First-principles data

We ran DFT-PBEsol on Pd4Zn2AgSn [P4/mmm] (on the lattice of Pd4Zn2InSn) and found that its density of states within about 0.2 eV of the Fermi level is 0.412 states/eV per atom.

When trigonal Hf2TiS2Se4 [P3m1, #156] (-3% equibiaxial strain in (0001)) is calculated with r2SCAN+D3(BJ), the density of states within about 0.2 eV of the Fermi level is 0.123 states/eV per atom, the energy relative to the unstrained cell is 20.88 meV/atom and the mean in-plane stress, positive in tension is -4.995 GPa.

When 3R-niobium(IV) sulfide (+4.5% shear, axes [11-20] and [0001]) is calculated with GAM, the density of states within about 0.2 eV of the Fermi level is 0.969 states/eV per atom and the mean Fermi velocity is 2.094 10⁵ m/s.

When hexagonal LaPtCu4 [P-6m2, #187] (fixed SrPtCu4 cell) is calculated with DFT (LDA), the density of states within about 0.2 eV of the Fermi level is 0.500 states/eV per atom.

When tetragonal Ba2AgPO6 [I4/m, #87] is calculated with N12, the density of states within about 0.2 eV of the Fermi level is 1.125 states/eV per atom.

When tetragonal YAu2 [I4/mmm, #139] is calculated with DFT (LDA), the density of states within about 0.2 eV of the Fermi level is 0.351 states/eV per atom and the mean Fermi velocity is 6.711 10⁵ m/s.

When hexagonal Ni3Sn (-1.6% equibiaxial strain in (10-10)) is calculated with WC, the density of states within about 0.2 eV of the Fermi level is 0.589 states/eV per atom.

We ran DFT (LDA) on tetragonal Au4SnSb [P4/mmm, #123] and found that its density of states within about 0.2 eV of the Fermi level is 0.324 states/eV per atom.

We ran HISS on tetragonal Nb2Ru [I4/mcm, #140] (fixed Nb2Fe cell) and found that its density of states within about 0.2 eV of the Fermi level is 0.630 states/eV per atom.

When orthorhombic Sc4As3S [Cmmm, #65] is calculated with DFT-HSE06, the density of states within about 0.2 eV of the Fermi level is 0.192 states/eV per atom.

When rhombohedral LaYSeS [R3m, #160] is calculated with LDA (VWN), the density of states within about 0.2 eV of the Fermi level is 0.469 states/eV per atom and the mean Fermi velocity is 4.594 10⁵ m/s.

When HfNbIn [I4mm] is calculated with mBEEF, the density of states within about 0.2 eV of the Fermi level is 0.990 states/eV per atom and the mean Fermi velocity is 2.594 10⁵ m/s.

When tetragonal CaLaCeZn [I4/mmm, #139] is calculated with DFT-HSE06 (remark: doubtful: it relaxed to a cell whose proportions differ from the given one's by over 8%), the density of states within about 0.2 eV of the Fermi level is 0.628 states/eV per atom, the spin polarisation near the Fermi level is 11.03 % and the largest spin moment on one atom is 1.020 μB.

When L12 Pt3Al (uniaxial [111] strain of -1.5%) is calculated with mBEEF, the density of states within about 0.2 eV of the Fermi level is 0.564 states/eV per atom, the mean Fermi velocity is 4.079 10⁵ m/s, the energy relative to the unstrained cell is 3.778 meV/atom and the uniaxial stress, positive in tension is -5.755 GPa.

When tetragonal Ti2Ru3In [P4/mmm, #123] is calculated with DFT-PBEsol, the density of states within about 0.2 eV of the Fermi level is 0.516 states/eV per atom, the shear modulus (Hill average) is 97.98 GPa, the Young's modulus (Hill average) is 255.0 GPa, the elastic constant C11 is 377.0 GPa, the elastic constant C12 is 129.7 GPa and the elastic constant C13 is 146.5 GPa.

We ran DFT-HSE06 on orthorhombic Al2Ru [Pmmm, #47] and found that its density of states within about 0.2 eV of the Fermi level is 0.117 states/eV per atom.

When ScRhNiCu [F-43m] is calculated with LAK (remark: doubtful: the average over energy may be far from the value at the Fermi level itself, and can even change the other way), the density of states within about 0.2 eV of the Fermi level is 0.573 states/eV per atom.

We ran DFT-r2SCAN on orthorhombic SrCaPt2Ga [Imm2, #44] ((010)-plane biaxial strain: -1.5%, cell clamped out of plane) and found that its density of states within about 0.2 eV of the Fermi level is 0.355 states/eV per atom, its energy relative to the unstrained cell is 6.098 meV/atom and its mean in-plane stress, positive in tension is -2.944 GPa.

When tetragonal TiIr2Al [I4/mmm, #139] is calculated with HSEsol+SOC, the density of states within about 0.2 eV of the Fermi level is 0.185 states/eV per atom and the mean Fermi velocity is 8.879 10⁵ m/s.

When Ta2NbMoP4 [P3m1] is calculated with vdW-DF3-opt1, the density of states within about 0.2 eV of the Fermi level is 0.321 states/eV per atom.

When MoP [P-6m2] (+0.75% shear strain between [11-20] and [1-100]) is calculated with r2SCAN+D3(BJ)-ATM, the density of states within about 0.2 eV of the Fermi level is 0.369 states/eV per atom, the mean Fermi velocity is 6.451 10⁵ m/s, the Drude plasma energy (mean over directions) is 5.534 eV, the resistivity times mean free path, ρλ (mean over directions) is 11.44 10⁻¹⁶ Ω m², the energy relative to the unstrained cell is 0.306 meV/atom and the shear stress is 0.907 GPa.

When hexagonal YZrCu2In2 [P-6m2, #187] is calculated with DFT-r2SCAN, the density of states within about 0.2 eV of the Fermi level is 0.774 states/eV per atom.

When hexagonal YMg3 [P6_3/mmc, #194] (fixed YAl3 cell) is calculated with MS0, the density of states within about 0.2 eV of the Fermi level is 0.557 states/eV per atom.

When tetragonal VIr (-0.5% equibiaxial strain in (100)) is calculated with revTPSS, the density of states within about 0.2 eV of the Fermi level is 1.046 states/eV per atom, the mean Fermi velocity is 4.558 10⁵ m/s, the energy relative to the unstrained cell is 1.447 meV/atom and the mean in-plane stress, positive in tension is -3.161 GPa.

When tetragonal YAlSi [I4_1md, #109] is calculated with DFT-HSE06, the density of states within about 0.2 eV of the Fermi level is 0.092 states/eV per atom.

Experimentally, unstrained Au (Fm-3m) has a plasma energy of 9 eV (Drude, interband term separate), a plasma energy of 8.7 eV and a plasma energy of 8.9 eV (Drude fit with constant interband permittivity). When fcc gold (+1.5% equibiaxial strain in (111)) is calculated with DFT-PBEsol, the density of states within about 0.2 eV of the Fermi level is 0.286 states/eV per atom, the mean Fermi velocity is 13.35 10⁵ m/s, the Drude plasma energy (mean over directions) is 8.867 eV, the Drude plasma energy (in the basal plane) is 8.843 eV, the Drude plasma energy (along c) is 8.916 eV and the resistivity times mean free path, ρλ (mean over directions) is 8.456 10⁻¹⁶ Ω m².

We ran WC on cubic SrCu2 [Fd-3m, #227] and found that its density of states within about 0.2 eV of the Fermi level is 0.679 states/eV per atom.

Measurements on unstrained Ni0.5Pt0.5 (alloy, Fm-3m) find an ordered moment of 0.28 μB (for Ni, magnetic diffuse neutron scattering). We ran LAK on cubic NiPt [Pm-3m, #221] (fixed NiAl cell) and found that its density of states within about 0.2 eV of the Fermi level is 0.783 states/eV per atom, its mean Fermi velocity is 3.857 10⁵ m/s, its spin polarisation near the Fermi level is -76.37 % and its largest spin moment on one atom is 0.913 μB.

We ran TASK on Ge3C [P3m1] (-0.8% biaxial strain in the (10-10) plane) and found that its density of states within about 0.2 eV of the Fermi level is 0.097 states/eV per atom.

When unstrained Co (P63/mmc) is measured, the ordered moment is 1.71 μB (powder, for Co). We ran mBEEF on hcp cobalt metal (ε = +2% along [1-100], all other strain components zero) and found that its density of states within about 0.2 eV of the Fermi level is 0.809 states/eV per atom, its spin polarisation near the Fermi level is -69.02 %, its largest spin moment on one atom is 1.785 μB, its energy relative to the unstrained cell is 3.271 meV/atom and its uniaxial stress, positive in tension is 5.606 GPa.

When tetragonal Ba2CoAuN [P4/mmm, #123] is calculated with DFT-HSE06, the density of states within about 0.2 eV of the Fermi level is 0.385 states/eV per atom.

When trigonal Zr3Se4Te2 [P-3m1, #164] is calculated with SCAN+rVV10, the density of states within about 0.2 eV of the Fermi level is 0.162 states/eV per atom.